DFT results

r2SCAN gives SrRh₂ in Fd3̄m, cubic a V/N of 19.2 A^3/atom.
PBEsol predicts that Ta₃Al₅ in Pmmm, orthorhombic has a V/N of 16.0 A^3/atom.
PBE gives TaWC₂ in R3̄m, rhombohedral (biaxially strained by -4.5% in the (101̄0) plane) a V/N of 10.3 A^3/atom.
PBE predicts that Co₄Hf₄Si₇ in I4/mmm, tetragonal (biaxially strained by +3% in the (001) plane) has a V/N of 14.5 A^3/atom.
rVV10 gives SbBN₂ in P6̄m2, hexagonal a V/N of 12.5 A^3/atom.
PBE+D3(BJ) predicts that BiSbSe3 in R3m (R3m order with 33% unlike pairs) has a V/N of 27.1 A^3/atom.
r2SCAN+D4 gives NaCl-type LuSe a V/N of 21.7 A^3/atom. When it is measured, the volume is 21.67 Å³/atom (diffraction).
r2SCAN predicts that In₂SbAl₂As₅ in R3m, rhombohedral has a V/N of 27.3 A^3/atom.
PBEsol predicts that alpha-CuInSe₂ (biaxially strained by -1% in the (001) plane) has a V/N of 24.0 A^3/atom. As measured, unstrained CuInSe2 (I-42d) has a volume of 24.30 Å³/atom (293 K, diffraction).
PBEsol predicts that BaTaS₃ in P6₃/mmc, hexagonal has a V/N of 22.4 A^3/atom. Measurements on it find a volume of 23.31 Å³/atom (diffraction).
MACE-MPA-0 (machine-learned potential) gives Ti₂PtZn in P4mm, tetragonal a V/N of 15.5 A^3/atom.
SevenNet-l3i5 (machine-learned potential) predicts that cubic perovskite PbZrO₃ has a V/N of 14.9 A^3/atom. When PbZrO3 (Pbam) is measured, the volume is 14.25 Å³/atom (300 K, diffraction).
PBE gives Zr₂SnPtS₈ in C2/m, monoclinic (biaxially strained by -1.2% in the (100) plane) a V/N of 23.0 A^3/atom.
PET-OMat-S+D3(BJ) (machine-learned potential) gives GeSiO4 in Fmmm a V/N of 19.6 A^3/atom.
CHGNet 0.3.0 (machine-learned potential) gives HfTa₃ in Cmmm, orthorhombic (uniaxial [001] strain of -3%) a V/N of 19.2 A^3/atom.
PET-OMAD-S (machine-learned potential) gives La₂AgZnSb₄ in P4̄m2, tetragonal a V/N of 25.2 A^3/atom.